DFT (PBEsol) run on sodium nitrite in Imm2, -1.2% biaxial strain in the (100) plane finished: lattice parameter along the a axis = 3.593 Å, b-axis lattice constant = 5.353 Å, lattice constant c = 5.454 Å, ρ_calc = 2.185 g/cm^3, average distance from each atom to its closest neighbor = 1.564 Å, shortest O nearest-neighbour distance = 1.266 Å; vs measured: NaNO2 (Imm2): a = 3.502, b = 5.379, c = 5.521 Å (30 K, diffraction, on the paper's own axes); unstrained NaNO2 (body-centered orthorhombic, Imm2): density = 2.168 g/cm³
rVV10 run on Bi5AsSe3Te3 in P3m1 finished: lowest optical-branch frequency at the BZ center (negative for an imaginary mode) = 17.32 cm^-1
DFT (PBE) run on Ta2ZrN3 in P-6 finished: atomic volume = 12.1 Å³ per atom
DFT (LDA) run on cubic NaWO3 finished: formation energy from the elements = -2.48 eV atom⁻¹